DFT results

Crystal	Symmetry	Case	Functional	Remark	Result	experimental value
NbSi2C3	P3m1	(11-20) slab, 6.3 Å film	LDA	doubtful: it includes the strain energy of another functional's geometry	surface energy γ 2.43 J/m²	-
rhombohedral Bi	R-3m	-	LDA	-	cell volume per atom 33.6 Å³/atom	volume 35.38 Å³/atom (diffraction)